CaFe2O4-type SrIn2O4 by vdW-DF-cx → V/N 13.3 Å3/atom; vs measured: volume 13.10 Å³/atom (diffraction)
B2 HfRu in Pm-3m by revPBE → V/N 17.4 Å3/atom; vs measured: volume 16.90 Å³/atom (diffraction)
BiCuOSe in P4/nmm by DFT (PBE) → V/N 17.8 Å3/atom
L12 PdAu3 in Pm-3m by r²SCANh → V/N 16.8 Å3/atom
C15 LaRu2 by DFT (PBE) → V/N 19.1 Å3/atom; vs measured: volume 19.05 Å³/atom (diffraction)
Li3Al2 in R-3m by DFT-LDA → V/N 15.2 Å3/atom
BiTeI in P3m1 by r²SCAN0 → V/N 39.9 Å3/atom
SrB6 in Pm-3m by DFT-LDA → V/N 10.1 Å3/atom
PtCu3 in Pm-3m by r2SCAN meta-GGA → V/N 12.6 Å3/atom
In6S7 in P21/m by r²SCAN+D4 → V/N 23.1 Å3/atom; vs measured: volume 22.86 Å³/atom (diffraction)
V5Ge3 in I4/mcm by PET-OMat (a learned potential that was trained on PBE), at its own relaxed structure and not DFT's → V/N 13.9 Å3/atom; vs measured: V5Ge3 (P63/mcm): volume 14.23 Å³/atom (diffraction)
V4O7 in P-1 by DFT (PBE) → V/N 10.2 Å3/atom; vs measured: volume 9.82 Å³/atom (diffraction)
Pb3Bi(PO4)3 in Cc by r²SCAN+rVV10 → V/N 14.6 Å3/atom
KSbSe2 in P-1 by vdW-DF2 → V/N 35.4 Å3/atom; vs measured: volume 30.48 Å³/atom (diffraction)
Rh2Si in Pnma by r²SCAN0 → V/N 12.8 Å3/atom
IrS2 in Pnma by r²SCAN+rVV10 → V/N 16.6 Å3/atom; vs measured: volume 16.54 Å³/atom (diffraction)